Computed values

Calculations on CdCoTi2O6 (space group Pmc21) with PBE+U yield a largest atomic spin magnetic moment of 2.720 μ_B.
Calculations on CdHgSeTe (space group P3m1) with HSE06 yield a computed direct gap Eg,dir of 0.161 eV.
Calculations on wurtzite CdO (under biaxial strain of +1% in the (11-20) plane) with PBE yield a cell volume per atom of 16.9 Å³ per atom. Experiment gives unstrained CdO (Fm-3m) a volume of 12.94 Å³/atom (diffraction).
Calculations on Se (space group P3121) with revPBE+D3(BJ) yield a cell volume per atom of 23.3 Å³ per atom. In the lab, it shows a volume of 27.26 Å³/atom (diffraction).
Calculations on Nb3TaCN3 (space group R3m) with PBE yield a length of lattice vector a of 3.142 Å, a cell length c of 30.75 Å, a density of 9.733 g/cc and an avg. NN distance rNN of 2.196 Å.
Calculations on TaGaN2O (space group C2/m) (fixed AlTaN2O cell) with PBEsol yield an avg. NN distance rNN of 1.923 Å and an average distance from the Ga site to its 4 nearest neighbors of 1.989 Å.
Calculations on Al2GaBN4 (space group Pmm2) (at 4 GPa) with rev-vdW-DF2 yield a cell volume per atom of 12.1 Å³ per atom.
Calculations on SbVC2 (space group R3m) with r²SCAN+rVV10 (remark: without LO-TO splitting) yield a top zone-centre optical mode of 733 cm-1.
Calculations on AlSc3O6 (space group R3) with PBE yield a cell volume per atom of 11.1 Å³ per atom.
Calculations on cubic K3Sb (space group Fm-3m) with HSE06 yield a computed direct gap Eg,dir of 1.477 eV. As measured, it has a band gap of 1.4 eV (cubic, p-type).
Calculations on bcc In with r2SCAN yield an electronic DOS in a window of about ±0.2 eV centered on the Fermi energy of 0.445 states/eV per atom, an average Fermi velocity of 15.87 10⁵ m/s, an elastic modulus C11 of 37.63 GPa, an elastic modulus C12 of 43.15 GPa and an elastic modulus C44 of 6.41 GPa.
Calculations on TiRuSrBaO6 (space group P4/nmm) with HSE06 yield a computed bandgap of 0.00 eV.